orthorhombic HfO6Pb2Ti (space group Pmm2) (+1% biaxial strain in the (100) plane) was studied in SevenNet-0+D3(BJ) (machine-learned potential), where its V/N equals 14 Å3/atom.

Within GGA-PBE, monoclinic C3O8Sn (space group C2/m) is found to have a V/N of 11 Å3/atom.

Within MACE-MPA-0 (machine-learned potential), orthorhombic Fe3RuW2 (space group Ama2) (+1% biaxial strain in the (010) plane) is found to have a V/N of 13 Å3/atom.

Sn3Si (space group P3m1) (-2.25% uniaxial strain along [0001]) was studied in PET-OMat-S (machine-learned potential), where its V/N equals 32 Å3/atom.

rock-salt PbSe (started as Pnma) was studied in GFN1-xTB (tight binding), where its V/N equals 26 Å3/atom. Experiment gives it a volume of 28.71 Å³/atom (diffraction).

WSnS4 (space group P3m1) was studied in LDA, where its V/N equals 19 Å3/atom.

Within MACE-MPA-0 (machine-learned potential), InBi (space group F-43m) is found to have a V/N of 39 Å3/atom. Experiment gives InBi (P4/nmm) a volume of 29.88 Å³/atom (diffraction).

Within LAK, orthorhombic GeO8SiSn2 (space group Imm2) is found to have a V/N of 11 Å3/atom.

Within TPSS, tetragonal BaNO2Ta (space group P4/mmm) is found to have a V/N of 14 Å3/atom.

Within rev-vdW-DF2, beta-P4S5 (+1.5% uniaxial strain along [001]) is found to have a V/N of 23 Å3/atom. Experimentally, unstrained P4S5 (P21/m) has a volume of 23.20 Å³/atom (diffraction).

Within GGA-PBEsol, K4ZnP2 (space group C2221) (+1.5% biaxial strain in the (001) plane) is found to have a V/N of 31 Å3/atom. When unstrained K4ZnP2 (R-3m) is measured, the volume is 34.53 Å³/atom (diffraction).

Within PET-OMAD-S (machine-learned potential), tetragonal BiCuOTe (space group P4/nmm) (+3% uniaxial strain along [001]) is found to have a V/N of 19 Å3/atom.

Within GGA-PBEsol, CuAu-I ordered As2GaIn (-1.5% biaxial strain in the (001) plane) is found to have a V/N of 25 Å3/atom.

double perovskite Ca2FeMoO6 (+3% biaxial strain in the (010) plane) was studied in PET-MAD-S 1.6 (machine-learned potential), where its V/N equals 11 Å3/atom. In the lab, unstrained Ca2FeMoO6 (P21/c) shows a volume of 11.52 Å³/atom (diffraction).

tetragonal C6Si5V (space group P-4m2) (at 2.5 GPa) was studied in GGA-PBE, where its V/N equals 11 Å3/atom.

CaSe2 (space group I4/mmm) was studied in GGA-PBE, where its V/N equals 29 Å3/atom.

monoclinic GeO8Si2Zr (space group Pm) was studied in r²SCAN+D3(BJ)-ATM, where its V/N equals 9 Å3/atom.

Within optB88-vdW, pyrite-type PdSb2 is found to have a V/N of 24 Å3/atom. Measurements on PdSb2 (Pa-3) find a volume of 22.45 Å³/atom (diffraction).

tetragonal LiMnO4P (space group P-421m) was studied in SevenNet-l3i5 (machine-learned potential) (remark: not the ground state), where its V/N equals 13 Å3/atom. When LiMnO4P (Pnma) is measured, the volume is 10.81 Å³/atom (diffraction).

stannite CdCu2SiTe4 (space group I-42m) was studied in SevenNet-0+D3(BJ) (machine-learned potential), where its V/N equals 27 Å3/atom.

Within MACE-MPA-0 (machine-learned potential), CrMoO6 (space group P4mm) is found to have a V/N of 16 Å3/atom.

trigonal GeMgN2 (space group P3m1) (-1.6% uniaxial strain along [0001]) was studied in r²SCAN+D3(BJ), where its V/N equals 12 Å3/atom.

Within GGA-PBEsol, ScInAl4N6 (space group Cm) is found to have a V/N of 12 Å3/atom.

Within GGA-PBE, orthorhombic Ni3Ru7 (space group Amm2) (-1.6% biaxial strain in the (100) plane) is found to have a V/N of 13 Å3/atom.

tetragonal BCTa4 (space group P4/mcc) was studied in r²SCAN, where its V/N equals 13 Å3/atom.

monoclinic O3PbZn (space group C2/m) was studied in MACE-MPA-0+D3(BJ) (machine-learned potential), where its V/N equals 14 Å3/atom.

orthorhombic F4KNaNi (space group Fmm2) (at 2.5 GPa) was studied in PET-OMat-S (machine-learned potential), where its V/N equals 14 Å3/atom.

Within r²SCAN+rVV10, hexagonal Mo3Se8W (space group P-6m2) is found to have a V/N of 21 Å3/atom.

rhombohedral As2Cu3K3 (space group R-3m) (+3% biaxial strain in the (0001) plane) was studied in LDA, where its V/N equals 23 Å3/atom.

GeC (space group Cm) (-1.2% uniaxial strain along [010]) was studied in GFN1-xTB (tight binding), where its V/N equals 13 Å3/atom.

Within GGA-PBEsol, hexagonal CdLi2Sn (space group P-6m2) is found to have a V/N of 20 Å3/atom.

Within GGA-PBEsol, cubic KLaNbO6Ti (space group F-43m) is found to have a V/N of 12 Å3/atom.